First-principles data

With SevenNet-l3i5 (machine-learned potential), we obtain for YSi$_2$NbO$_8$ in I-4 (-2.4% biaxial strain in the (001) plane) a mean atomic volume of 10.0 Å³ per atom. Calculations on Pt5NiSi3 in Amm2 (-1% biaxial strain in the (001) plane) with CHGNet 0.3.0 (machine-learned potential) (remark: doubtful: it relaxed to a cell whose proportions differ from the given one's by over 8%) yield a mean atomic volume of 14.6 Å³ per atom. Calculations on Ca4HfN4 in P-1 (-2% biaxial strain in the (100) plane) with r²SCAN yield a mean atomic volume of 16.5 Å³ per atom. Calculations on ordered CdS$_{0.75}$Se$_{0.25}$ in C2/m (-1% biaxial strain in the (001) plane) with r²SCAN yield a mean atomic volume of 20.8 Å³ per atom. With GGA-PBE, we obtain for Nb$_5$TaN$_6$ in R32 (at 3 GPa) a mean atomic volume of 10.8 Å³ per atom. With SevenNet-0 (machine-learned potential), we obtain for PdNiSn2 in P-3m1 a mean atomic volume of 19.3 Å³ per atom. Calculations on ordered W$_{0.5}$Mo$_{0.5}$Al$_5$ in P312 (+0.75% uniaxial strain along [1-100]) with EAM (force field) yield a mean atomic volume of 17.0 Å³ per atom. Calculations on Ga$_2$Al$_2$As$_3$Bi in Pm (-1% uniaxial strain along [100]) with PET-MAD-S 1.6+D3(BJ) (machine-learned potential) yield a mean atomic volume of 24.6 Å³ per atom. Calculations on Mo$_5$Ta in Cmmm (-1% biaxial strain in the (001) plane) with GGA-PBE yield a mean atomic volume of 15.9 Å³ per atom. With GGA-PBE, we obtain for ordered Hf$_{0.25}$Ti$_{0.75}$O$_2$ in Cmmm (+0.75% uniaxial strain along [010]) a mean atomic volume of 11.2 Å³ per atom. Calculations on FeAgOSe in R3m with GGA-PBE yield a mean atomic volume of 15.2 Å³ per atom. Calculations on NiCoCu$_2$ in I-4m2 with GGA-PBEsol yield a mean atomic volume of 10.8 Å³ per atom. With MACE-MPA-0 (machine-learned potential), we obtain for Ga$_3$P$_2$As in P3m1 a mean atomic volume of 21.8 Å³ per atom. With r²SCAN, we obtain for HfTiSe4 in R-3m (at 6 GPa) a mean atomic volume of 19.5 Å³ per atom. Calculations on Sc4AlN5 in C2/m with PET-OMAD-S (machine-learned potential) yield a mean atomic volume of 10.6 Å³ per atom. Calculations on NaCl-type MgTe with r²SCAN yield a mean atomic volume of 26.3 Å³ per atom. Measurements on MgTe (P63mc) find a volume of 32.42 Å³/atom (diffraction). Calculations on Ga2BAs3 in Imm2 (-1% biaxial strain in the (010) plane) with MACE-MPA-0 (machine-learned potential) yield a mean atomic volume of 20.0 Å³ per atom. With SevenNet-0 (machine-learned potential), we obtain for WMoO6 in P4cc (-1.5% uniaxial strain along [001]) a mean atomic volume of 14.3 Å³ per atom. With r²SCAN, we obtain for TiSiC$_2$ in P6$_3$mc a mean atomic volume of 11.7 Å³ per atom. Calculations on Sn$_3$Si$_4$C$_5$Ge$_2$ in Cm (at 3 GPa) with r²SCAN yield a mean atomic volume of 14.8 Å³ per atom. With r²SCAN, we obtain for SnIn$_3$ in I4/mmm a mean atomic volume of 26.7 Å³ per atom. With GGA-PBEsol, we obtain for ordered Si$_{0.5}$Sn$_{0.5}$ in P6$_3$mc a mean atomic volume of 27.0 Å³ per atom. Calculations on TlCuSe$_2$ in I-42d with GGA-PBEsol yield a mean atomic volume of 25.2 Å³ per atom. In experiments on it, the volume is 24.81 Å³/atom (diffraction). With GGA-PBEsol, we obtain for wurtzite CdTe in P63mc a mean atomic volume of 34.3 Å³ per atom. Experimentally, CdTe (F-43m) has a volume of 34.01 Å³/atom (diffraction).